Simulation summary

LDA predicts that Ta$_{2}$O$_{5}$ (space group No. 65) (remark: without LO-TO splitting) has a highest Γ-point phonon frequency of 892 cm^-1.

LDA gives IrNi$_{3}$GeSi$_{3}$ (space group No. 6) (remark: doubtful: it includes the strain energy of another functional's geometry) a formation energy per atom of -0.55 eV per atom.

SevenNet-l3i5 (machine-learned potential) gives Au$_{2}$AgIn (space group No. 187) (remark: without LO-TO splitting) a highest Γ-point phonon frequency of 162 cm^-1.

PET-OMat-S (machine-learned potential) gives TiSi (space group No. 65) (+3% biaxial strain in (100), no Poisson relaxation) a strain energy of 22.13 meV/atom and a ⟨σ$_{∥}$⟩ (tension positive) of 7.551 GPa.

PET-OMat-S (machine-learned potential) predicts that NbSi5C6 (space group P3m1) (-1.6% biaxial strain in the (0001) plane) has a strain energy of 9.535 meV/atom and a ⟨σ$_{∥}$⟩ (tension positive) of -8.748 GPa.

rev-vdW-DF2 predicts that InBNP (space group P-6m2) has a calculated density of 4.083 g cm⁻³, an average nearest-neighbor distance of 2.364 angstrom, a unit cell dimension a of 4.138 angstrom, a unit-cell parameter c of 4.680 angstrom and a ⟨d$_{NN}$⟩ (In site, 3-fold coordination) of 2.356 angstrom.

SevenNet-l3i5 (machine-learned potential) predicts that face-centered cubic Co has a compression modulus of 99 GPa. Experiment gives it a bulk modulus of 187 GPa (fcc).

rVV10 gives PbGeO$_{2}$ (space group No. 129) a volume per atom of 18.1 Å^3/atom.

PBEsol gives HfWO4 (space group P21) a volume per atom of 10.8 Å^3/atom.

r2SCAN+rVV10 predicts that Cs$_{2}$S$_{3}$ (space group No. 36) (strained +5.4% in shear between [010] and [001]) (remark: doubtful) has a hole conductivity effective mass (directional harmonic mean) of 3.155 m_e.

PBEsol gives PdNi6Al (space group P4/mmm) (+1.6% biaxial strain in the (001) plane, other dimensions held) an average DOS within approximately ±0.2 eV of the Fermi level of 1.326 states/eV per atom, a spin polarisation in the vicinity of the Fermi level of -60.19 %, a maximum spin magnetic moment on a single atom of 0.539 μ_B, a strain energy of 7.322 meV/atom and a ⟨σ$_{∥}$⟩ (tension positive) of 6.823 GPa.

SCAN predicts that WMo (space group Cmme) (+1.5% biaxial strain in the (001) plane) has a calculated band gap E$_{g}$ of 0.00 eV.

PBEsol predicts that Mg7Mn (space group Fm-3m) (on the lattice of Mg7Ti) has a net spin moment of 0.46 μB/atom.

BLYP gives SnSiGe2O8 (space group P-1) (+0.5% biaxial strain in the (001) plane) a CBM effective mass of 0.22 m_e.

SevenNet-0 (machine-learned potential) predicts that LiSbOSe (space group R3m) has a volume per atom of 17.4 Å^3/atom.

PET-OMat-S+D3(BJ) (machine-learned potential) predicts that TiSnS$_{3}$Se (space group No. 156) has a volume per atom of 21.2 Å^3/atom.

PBE gives HfTi$_{2}$VS$_{8}$ (space group No. 47) ((100) in-plane biaxial strain of -1%) a distance from titanium to the furthest atom in its first coordination sphere of 2.577 angstrom and a lattice strain Δd/d$_{0}$ of the (100) planes of 1.039 %.

PBE gives PdRu3GeSi3 (space group Pm) an average DOS within approximately ±0.2 eV of the Fermi level of 0.487 states/eV per atom.

PET-OMat-S (machine-learned potential) gives ZrTi6PtSi8 (space group Pm) (remark: without LO-TO splitting) a highest Γ-point phonon frequency of 437 cm^-1.

LDA predicts that GeSi$_{7}$ (space group No. 6) has a calculated E$_{g}$ (direct) of 0.272 eV.

PBEsol gives Ti$_{5}$C$_{2}$N$_{3}$ (space group No. 166) ((0001) in-plane biaxial strain of -3%) an average DOS within approximately ±0.2 eV of the Fermi level of 0.312 states/eV per atom, a strain energy of 34.86 meV/atom and a ⟨σ$_{∥}$⟩ (tension positive) of -20.23 GPa.

PBE predicts that Cu$_{2}$AlGaO$_{4}$ (space group No. 164) ((0001) in-plane biaxial strain of -2%) has a volume per atom of 10.5 Å^3/atom.

PBE+U predicts that BaCoMnF7 (space group C2) has a formation energy per atom of -3.09 eV per atom.

r2SCAN+D3(BJ) gives In4Ga4SSe7 (space group Pm) (+2.4% uniaxial strain along [010], other dimensions held) a CBM effective mass of 0.14 m_e.

PBEsol gives B3NPAs (space group P3m1) (remark: without LO-TO splitting) a highest Γ-point phonon frequency of 955 cm^-1.

PBEsol gives HfZrGeSnO8 (space group I-4) a CBM effective mass of 0.49 m_e.

LDA (VWN) predicts that Mo$_{2}$Se$_{3}$Te (space group No. 156) ((0001) in-plane biaxial strain of -0.75%) has a hole conductivity effective mass (directional harmonic mean) of 1.313 m_e.

HSE06@PBE predicts that GeSi$_{2}$N$_{4}$ (space group No. 11) has a calculated band gap E$_{g}$ of 5.00 eV.

PBE gives KO$_{3}$Br (space group No. 160) (+0.8% [1$\bar{1}$00] uniaxial strain) (remark: doubtful) a unit-cell parameter c of 8.762 angstrom. As measured, unstrained KO3Br (R3m) has a = 6.014, c = 8.156 Å.

PBE+U predicts that MgNi$_{2}$Al$_{2}$O$_{7}$ (space group No. 15) has a net spin moment of 0.00 μB/atom.

PBEsol predicts that GeSiO$_{4}$ (space group No. 5) (under 4 GPa pressure) (remark: doubtful) has a hole conductivity effective mass (directional harmonic mean) of 2.880 m_e.

PBEsol gives 2H delafossite CuGaO$_{2}$ ((0001) in-plane biaxial strain of +1.5%) a volume per atom of 11.2 Å^3/atom. In the lab, unstrained CuGaO2 (R-3m) shows a volume of 11.32 Å³/atom (diffraction).